| Crystal | Space group | System | Method | Remark | Result | lab value |
|---|---|---|---|---|---|---|
| Mn-Co-In compound Mn2CoIn | No. 99 | - | hybrid DFT (HSE06) | doubtful: it relaxed to a cell whose proportions differ from the given one's by over 8% | net moment 2.6 μB per atom | Mn2CoIn (F-43m): saturation moment per atom = 0.475 μB (polycrystal, 5 K, SQUID) |
| Hg1 In4 S1 Sb4 | No. 160 | - | r²SCAN+D3(BJ)+SOC | - | theoretical band gap 0.0 eV | - |
| C4 Ca1 S4 | No. 141 | - | DFT (PBEsol) | without LO-TO splitting | top optical phonon 2143 cm⁻¹ | - |
| aluminum tin telluride Al2SnTe | No. 122 | - | evGW0@r²SCAN | - | theoretical smallest direct gap 1.799 eV | - |
| C6 Mo3 Si2 Ti1 | No. 156 | +1.5% uniaxial strain along [0001] | HISS+SOC | - | theoretical band gap 0.0 eV | - |
| Hg1 Se2 Te2 Zn3 | No. 156 | +1.5% uniaxial strain along [11-20] | Stillinger-Weber (force field) | - | energy relative to the unstrained cell 1.194 meV/atom; uniaxial stress, positive in tension 0.946 GPa | - |
| 1T-titanium(IV) selenide | - | -2.4% uniaxial strain along [1-100] | DFT-LDA | - | volume 20 Å³ per atom | unstrained TiSe2 (P-3m1): volume = 21.60 Å³/atom (diffraction) |
| cesium cadmium tin telluride Cs2Cd2SnTe4 | No. 12 | - | MS0 | - | energy of formation -0.7 eV per atom | - |
| vanadium palladium selenide VPd3Se4 | No. 215 | - | optB88-vdW | without LO-TO splitting | top optical phonon 291 cm⁻¹ | - |
| indium scandium molybdenum oxide InScMo2O8 | No. 164 | on the lattice of InAlMo2O8 | DFT (PBEsol) | without LO-TO splitting | top optical phonon 1017 cm⁻¹ | - |
| In2C3N6 | C2/m | +1.5% uniaxial strain along [100] | B3LYP | - | theoretical band gap 2.6 eV | - |
| La-Cu-In compound La4CuIn3 | No. 25 | - | vdW-DF3-opt1 | - | volume 30 Å³ per atom | - |
| Ag2 Ge1 Hg1 S2 Se2 | No. 42 | - | DFT (r2SCAN) | - | lowest optical phonon at the zone centre (negative if imaginary) 11.14 cm⁻¹ | - |
| Cd1 Na2 Pb1 S2 Se2 | No. 42 | - | hybrid DFT (HSE06) | - | volume 30 Å³ per atom | - |
| Pt-Ag-Cu compound Pt2AgCu3 | No. 123 | - | DFT (PBEsol) | - | volume 13 Å³ per atom | - |
| niobium iridium silicide NbIr3Si4 | No. 146 | - | DFT-LDA | doubtful: it includes the strain energy of another functional's geometry | energy of formation -0.5 eV per atom | - |
| barium metaantimonate | No. 123 | - | rev-vdW-DF2 | - | density of states within about 0.2 eV of the Fermi level 0.242 states/eV per atom | - |
| Au-Li compound AuLi4 | No. 139 | - | DFT (r2SCAN) | - | lowest optical phonon at the zone centre (negative if imaginary) 141.9 cm⁻¹ | - |
| Nb-Rh-Ga compound NbRh3Ga2 | No. 123 | - | PET-OMat-S (machine-learned potential) | - | energy of formation -0.6 eV per atom | - |
| α-quartz silicon(IV) oxide | - | -2% biaxial strain in the (0001) plane | non-SCC DFTB (tight binding) | - | energy relative to the unstrained cell 2.455 meV/atom; mean in-plane stress, positive in tension -1.670 GPa | - |
| Ti2CuGe | P4/mmm | -0.5% biaxial strain in the (001) plane | hybrid DFT (HSE06) | - | lowest optical phonon at the zone centre (negative if imaginary) 130.0 cm⁻¹ | - |
| Li2 S2 Se2 Si1 Zn1 | No. 5 | - | hybrid DFT (HSE06) | - | density 3.293 g/cm³; mean distance to the nearest neighbour 2.271 Å; lattice constant a 12.65 Å; lattice constant b 5.380 Å; lattice constant c 5.358 Å; β of the conventional cell 114.3 ° | - |
| orthorhombic LaGaO3 | Pnma | +1.5% biaxial strain in the (001) plane | DFT (r2SCAN) | - | energy relative to the unstrained cell 4.544 meV/atom; mean in-plane stress, positive in tension 3.993 GPa | - |
| magnesium germanide MgGe2 | No. 166 | - | r²SCAN+SOC | - | volume 21 Å³ per atom | - |